Crystal, Symmetry, System, Method, Remark, Result, experiment
AlBGaP₃, P3m1, at 8 gigapascals, DFT (PBEsol), -, cell volume per atom 16.1 Å³/atom, -
AlHfZr₆, P6̄m2, -, hybrid DFT (HSE06), -, "near-Fermi-level density of states (DOS, window half-width ≈ 0.2 eV) 0.548 states/eV per atom; shear modulus (VRH average) 52.56 GPa; isotropic Young's modulus in the Voigt–Reuss–Hill (VRH) scheme 134.5 GPa; elastic stiffness constant C11 167.8 GPa; elastic stiffness constant C12 69.39 GPa; elastic stiffness constant C13 62.48 GPa", -
NRuW, Imma, -, DFT (PBEsol), -, cell volume per atom 11.5 Å³/atom, -
B₂Br₅Cl, Pm, at 8 gigapascals, r2SCAN+D3(BJ), -, lowest optical phonon frequency at Γ (imaginary shown as negative) 67.19 1/cm, -
NiAuPb2, P-3m1, -1.2% biaxial strain in the (10-10) plane, PET-MAD-S 1.6 (machine-learned potential), -, cell volume per atom 21.6 Å³/atom, -
CuInY, P6₃/mmc, using the ScCuIn cell parameters, hybrid DFT (HSE06), -, "near-Fermi-level density of states (DOS, window half-width ≈ 0.2 eV) 0.468 states/eV per atom", -
GeInNaO₄, I4̄, -, SCAN, doubtful: it includes the strain energy of another functional's geometry, formation energy -1.77 eV/atom, -
Cd₂SeTe, P4̄m2, -, bond-order (force field), -, mixing enthalpy with respect to F4̄3m CdTe and F4̄3m CdSe 8.488 meV per atom, -
scandium niobate, Cmc2₁, -, DD-r2SCANH, -, calculated Eg 5.28 eV, "ScNbO4 (monoclinic wolframite-type, P2/c): band gap 4.8 eV (powder, UV-vis diffuse reflectance)"
Pt₂S₆SeSn₂Te, Cm, -, vdW-DF2, -, calculated Eg 0.26 eV, -
BrCaCsI₃Rb, Imm2, -, HISS, without LO-TO splitting, highest-frequency Γ mode without LO–TO splitting 215 1/cm, -
Cu₆TaVZn₄, I4/mmm, -, HISS, -, "near-Fermi-level density of states (DOS, window half-width ≈ 0.4 eV) 0.312 states/eV per atom; highest Γ-point phonon frequency of the simulation cell 270.3 1/cm", -
AsBiP₂Sc₄, P2/m, -, SCAN+rVV10, -, "near-Fermi-level density of states (DOS, window half-width ≈ 0.4 eV) 0.182 states/eV per atom", -
CdHg₃O₄, Pm, (010) in-plane biaxial strain of -1%, optB86b-vdW, -, calculated lowest direct band-gap energy E_dir 1.007 eV, -
Ag₂La₂O₅, C2/m, at 8 gigapascals, r2SCAN+D3(BJ)+SOC, -, calculated Eg 0.00 eV, -
MgZn3O4, P3m1, "+2.25% uniaxial strain along [0001], other dimensions held", rigid-ion Morse (force field), -, elastic strain energy 3.081 meV per atom; uniaxial stress σ (positive in tension) 3.764 GPa, -
Ag₂AuIn, P4mm, -, r2SCAN+D3(BJ)-ATM, doubtful, mean Fermi speed 11.14 10⁵ m/s, -
CoMn₂Ni₃, P2/m, -, DFT (PBEsol), not the ground state, "near-Fermi-level density of states (DOS, window half-width ≈ 0.2 eV) 1.240 states/eV per atom; spin polarization near EF 22.13 %; shear modulus (VRH average) 102.2 GPa; isotropic Young's modulus in the Voigt–Reuss–Hill (VRH) scheme 256.8 GPa; largest single-site spin moment (m_max) 2.338 Bohr magnetons; VRH Poisson's ratio 0.256", -
InScSe₂, R3m, -, SevenNet-l3i5 (machine-learned potential), -, elastic stiffness constant C44 7.52 GPa; VRH Poisson's ratio 0.332; longitudinal wave speed cL in a polycrystal 3.068 km/s; transverse wave speed cT in a polycrystalline solid 1.540 km/s; Debye temperature (elastic) 173.5 K, -
3C-silver, -, (111) in-plane biaxial strain of -1.5%, optB86b-vdW, -, "resistivity–mean free path product in the basal plane 8.344 10⁻¹⁶ Ω m²; bulk resistivity × MFP, c direction 8.529 10⁻¹⁶ Ω m²; mean in-plane normal stress in the tension-positive convention -3.329 GPa", -
Cl₆IrLiTl₂, I4/m, -, hybrid DFT (HSE06), -, cell volume per atom 24.5 Å³/atom, -
AlAs₂In₃N₂, R3m, -, DFT (r2SCAN), -, cell volume per atom 20.2 Å³/atom, -
AlIn₂La, P4/mmm, -, SCAN, doubtful: it includes the strain energy of another functional's geometry, formation energy -0.52 eV/atom, -
BaCuPt, P6̄m2, using the BaPtZn cell parameters, DFT (PBEsol), -, "near-Fermi-level density of states (DOS, window half-width ≈ 0.2 eV) 0.402 states/eV per atom; mean Fermi speed 5.897 10⁵ m/s; free-carrier plasma energy averaged over all directions 3.894 eV; Drude plasma frequency for light polarized in the basal plane 4.380 eV; ħω_p,c 2.668 eV; (ρλ)_avg over directions 19.84 10⁻¹⁶ Ω m²", -